{"compound": "ScInN2", "space_group": "P3m1, no. 156", "method": "PET-OMat-S (machine-learned potential)", "c44 [GPa]": 48.79, "Poisson's ratio (Hill)": 0.327, "polycrystalline longitudinal sound velocity [km/s]": 6.179, "transverse acoustic velocity v_T in polycrystalline form [km/s]": 3.134, "Debye temperature (elastic) [K]": 421.4}
{"compound": "rock-salt ScS", "space_group": "Fm-3m, no. 225", "method": "LDA", "DOS within ~0.4 eV of E_F [states/eV per atom]": 0.492, "arithmetic mean of the Voigt and Reuss shear moduli [GPa]": 62.85, "Young's modulus E in the Hill approximation [GPa]": 160.5, "c11 [GPa]": 291.4, "c12 [GPa]": 33.90, "c44 [GPa]": 37.14}
{"compound": "zinc-blende AlP", "space_group": "F-43m", "system": "+2% uniaxial strain along [111]", "method": "PBEsol", "lowest q = 0 optical phonon frequency ν_opt (minus sign if imaginary) [cm^-1]": 424.7, "directionally averaged lattice thermal conductivity κ_L at room temperature [W m-1 K-1]": 83.34, "κ_L (⊥ c, 300 K) [W m-1 K-1]": 84.78, "isotropic average of the lattice thermal conductivity tensor at room temperature in the absence of isotopic disorder [W m-1 K-1]": 83.34, "experiment": "unstrained AlP (F-43m): thermal conductivity = 0.9 W/(cm K) (300 K); unstrained AlP (zincblende, F-43m): thermal conductivity = 90 W/(m K) (298 K)"}
{"compound": "D022 NbGa3", "method": "PBEsol", "DOS within ~0.2 eV of E_F [states/eV per atom]": 0.160, "average Fermi velocity [10⁵ m/s]": 3.507, "arithmetic mean of the Voigt and Reuss shear moduli [GPa]": 97.48, "Young's modulus E in the Hill approximation [GPa]": 236.8, "c11 [GPa]": 260.7, "c12 [GPa]": 109.4}
{"compound": "rhombohedral AlF3", "method": "PBE0@PBE", "computed band gap [eV]": 11.1, "experiment": "band gap = 11.0 eV (approximate value)"}
{"compound": "CsRb2I3", "space_group": "P-3m1", "method": "r2SCAN+D3(BJ)", "computed band gap [eV]": 4.3}
{"compound": "macedonite (PbTiO3)", "system": "-2% (001) biaxial strain", "method": "PBEsol", "c33 [GPa]": 46.61, "c44 [GPa]": 47.93, "elastic strain energy [meV atom⁻¹]": 2.948, "average in-plane stress (tensile positive) [GPa]": -1.952, "Poisson's ratio (Hill)": 0.267, "polycrystalline longitudinal sound velocity [km/s]": 4.085, "experiment": "unstrained PbTiO3 (P4mm): C33 = 60 GPa (single crystal, Brillouin scattering), C44 = 65.1 GPa (Brillouin scattering); unstrained PbTiO3 (perovskite, P4mm): Poisson's ratio = 0.2 (ceramic, approximate)"}
{"compound": "InAl2NAs2", "space_group": "I-4m2, no. 119", "system": "+2% (001) biaxial strain", "method": "HSE06", "computed band gap [eV]": 0.6}
{"compound": "LaAlSi", "space_group": "P-6m2, no. 187", "system": "cell parameters taken from SrAlSi", "method": "r2SCAN", "ρλ figure of merit for c-axis transport [10⁻¹⁶ Ω m²]": 40.18}
{"compound": "hexagonal close-packed Re", "system": "-1.2% (0001) biaxial strain", "method": "PET-MAD-S 1.6 (machine-learned potential)", "elastic strain energy [meV atom⁻¹]": 7.009, "average in-plane stress (tensile positive) [GPa]": -6.426}
{"compound": "half-Heusler TiNiSi", "method": "PBE", "lowest q = 0 optical phonon frequency ν_opt (minus sign if imaginary) [cm^-1]": 292.8}
{"compound": "AlBN2", "space_group": "P-4m2", "system": "+4.5% shear strain between [001] and [100]", "method": "r2SCAN", "mean nearest-neighbour distance [angstrom]": 1.692, "smallest first-neighbour distance of aluminum [angstrom]": 1.818, "maximum first-shell bond length around aluminum [angstrom]": 1.852}